At the TASK level, wurtzite magnesium selenide (P6_3mc) (uniaxial strain ∥ [11-20]: -1.5%) shows an electron effective mass of 0.26 electron masses.

At the PET-OMat-S (machine-learned potential) level, Pb2Sn2HgS5 (Cm) shows a shear modulus (Hill average) of 17.60 GPa, a Young's modulus (Hill average) of 44.76 GPa, a Poisson's ratio (Hill average) of 0.271, a longitudinal speed of sound in a polycrystal of 2.973 km/s, a transverse speed of sound in a polycrystal of 1.666 km/s and an elastic Debye temperature of 185.1 K.

At the r²SCAN+rVV10 level, trigonal zirconium molybdate (ZrMo2O8) (P-3m1) (under 6 GPa) shows a volume of 12 Å³ per atom. Experimentally, ZrMo2O8 (C2/c) at ambient pressure has a volume of 13.00 Å³/atom (diffraction).

According to LDA, hexagonal YScCSe (P6_3mc) has a density of states within about 0.2 eV of the Fermi level of 0.096 states/eV per atom.

According to B3PW91, tetragonal lithium strontium gold oxide (LiSr2AuO4) (P4/mmm) has a calculated band gap of 3.3 eV.

At the HSE level, niobium gallium carbide MAX phase (P6_3/mmc) (uniaxial strain ∥ [0001]: -0.5%) shows a volume of 14 Å³ per atom.

According to GGA-PBEsol, orthorhombic Ir3Pd intermetallic (Pmmn) has a density of states within about 0.2 eV of the Fermi level of 1.475 states/eV per atom, a shear modulus (Hill average) of 116.8 GPa, a Young's modulus (Hill average) of 313.8 GPa, a Poisson's ratio (Hill average) of 0.343, a longitudinal speed of sound in a polycrystal of 4.949 km/s and a transverse speed of sound in a polycrystal of 2.419 km/s.

According to N12-SX, Ca2Ir4GaSi3 (P-4m2) has a density of states within about 0.2 eV of the Fermi level of 0.285 states/eV per atom.